Computed values

NbMo3 [P4/mmm]
functional: PET-OMAD-S (machine-learned potential)
volume: 16 Å³ per atom

B3 aluminum antimonide, +2% uniaxial strain along [110], other dimensions held
functional: GGA-PBEsol
remark: without LO-TO splitting
highest zone-center phonon: 307 cm⁻¹
measured: unstrained AlSb (F-43m): highest zone-centre phonon 319 cm⁻¹ (infrared reststrahlen reflectivity)

Cu₂MnGeSe₄ [I4̄2m]
functional: r²SCAN
volume: 22 Å³ per atom

AlBr₂I [P6₃/mmc]
functional: MGGAC
calculated band gap: 0.0 eV

CuAl2-type iron digermanide, -2.4% uniaxial strain along [001], other dimensions held
functional: DFT-LDA
magnetic moment: 0.4 μB per atom

Sr₄Zr₃PbO₁₂ [Im3̄m]
functional: BEEF-vdW
volume: 15 Å³ per atom

TaAu [Cmme], at 20 GPa
functional: MACE-MPA-0 (machine-learned potential)
remark: doubtful: it relaxed to a cell whose proportions differ from the given one's by over 8%
lowest optical phonon at the zone centre (negative if imaginary): 61.93 cm⁻¹

CdHg2Zn2Se5 [R3m], +3.6% biaxial strain in the (0001) plane
functional: PET-OMAD-S (machine-learned potential)
lowest optical phonon at the zone centre (negative if imaginary): 19.30 cm⁻¹

HfLiZn [P6̄m2]
functional: DFT-LDA
formation energy: 0.0 eV per atom

Cd₄Zn₂Se₂Te₃S [P1], +2% biaxial strain in the (100) plane
functional: HSE
calculated band gap: 1.6 eV

Zn₆SnO₈ [Fm3̄m]
functional: r²SCAN
density: 6.646 g/cm³
mean distance to the nearest neighbour: 2.104 Å
lattice constant a: 8.612 Å
mean distance from the Zn site to its 6 nearest neighbours: 2.155 Å

SnSTe [P6₃mc], +2% uniaxial strain along [1-100], other dimensions held
functional: mBEEF
calculated band gap: 0.0 eV